- CuSiSb2 [P4/mmm], at 6 GPa: AM05 density of states within about 0.2 eV of the Fermi energy 0.478 states/eV per atom
- RuCu9Al2 [P-3m1], at 7.5 GPa: PBEsol average volume per atom 11.5 Å^3/atom
- Ir4GeSi3 [Pm]: PBE density of states within about 0.2 eV of the Fermi energy 0.494 states/eV per atom
- NaAlI4, sheet: PBEsol conduction band minimum below the vacuum level 4.11 eV
- Al3As2Sb [P3m1]: r²SCAN harmonic mean of the directional hole effective masses 0.258 m0
- B2PN [P-4m2], -0.8% biaxial strain in the (001) plane: GW (G0W0@PBE) calculated minimum vertical band gap 1.251 eV
- CoMg5O6 [P3m1]: CHGNet 0.3.0 (machine-learned potential) average volume per atom 12.3 Å^3/atom
- Cd2NiH4 [Cmmm]: PBEsol ΔEf 0.10 eV/atom
- W3MoTe8 [P-6m2], -1.2% uniaxial strain along [11-20]: rev-vdW-DF2 harmonic mean of the directional hole effective masses 0.525 m0, strain energy Es 1.520 meV atom⁻¹, axial stress under uniaxial loading (tensile positive) -1.583 GPa
- InGaSb2N4 [Pm]: MACE-MPA-0 (machine-learned potential) bulk modulus 46 GPa
- cubic GeTiO3: WC calculated minimum vertical band gap 2.086 eV
- Mo3WSi8 [Immm]: MACE-MPA-0 (machine-learned potential) bulk modulus 262 GPa
- SrCaCu2Sb2 [P-3m1], +2% uniaxial strain along [0001]: PBE+D4 (remark: doubtful) density of states within about 0.2 eV of the Fermi energy 0.094 states/eV per atom
- NaAgSe [P4/nmm]: PBEsol0 calculated band-gap energy 1.84 eV
- MgGeNP [P3m1]: MACE-MPA-0 (machine-learned potential) ΔEf -0.46 eV/atom
- 27R-SiC, +0.8% uniaxial strain along [11-20]: PBEsol harmonic mean of the directional hole effective masses 0.627 m0, strain energy Es 0.890 meV atom⁻¹, axial stress under uniaxial loading (tensile positive) 3.660 GPa; vs lab value: unstrained SiC (phase not stated): hole mass 1 m_e
- Sn3SiO8 [Cmmm], +2% uniaxial strain along [001]: PW91 strain energy Es 4.322 meV atom⁻¹, axial stress under uniaxial loading (tensile positive) 5.859 GPa
- YTaO4 [P-4m2], at 4.5 GPa: SevenNet-0 (machine-learned potential) average volume per atom 11.3 Å^3/atom; vs lab value: YTaO4 (P2/c) at ambient pressure: volume 12.22 Å³/atom (diffraction)
- Ga6AlN7 [C2/m]: PBE Hill shear modulus 146.5 GPa, Hill-averaged Young's modulus 358.4 GPa, Poisson's ratio from the Hill-averaged bulk and shear moduli 0.223, polycrystalline longitudinal sound velocity 7.801 km/s, shear sound speed (polycrystalline) 4.657 km/s
- ZrTi4N5 [R-3m]: PBEsol calculated band-gap energy 0.00 eV
- SnGeTe2 [R3m], -1% biaxial strain in the (0001) plane: PBEsol a-axis lattice constant 4.252 Å, length of lattice vector c 43.47 Å, calculated density 6.537 g/cm^3, average nearest-neighbor distance 2.937 Å, minimum first-shell coordination distance d_min of Te 2.865 Å, maximum distance from Te to its first-shell neighbors 3.256 Å
- L12 ScGa3: PBE density of states within about 0.2 eV of the Fermi energy 0.437 states/eV per atom, mean carrier speed at the Fermi energy 6.435 10⁵ m/s, isotropically averaged Drude plasma energy 6.957 eV, ⟨ρλ⟩ (orientational average) 8.802 10⁻¹⁶ Ω m²
- Hf3TiO8 [I-42m], -2.4% uniaxial strain along [110]: r²SCAN (remark: doubtful) electron effective mass 2.76 m0
- BaAgBi [P6_3/mmc], at 1 GPa: WC average volume per atom 30.9 Å^3/atom; vs lab value: BaAgBi (P63/mmc) at ambient pressure: volume 32.17 Å³/atom (293 K, diffraction)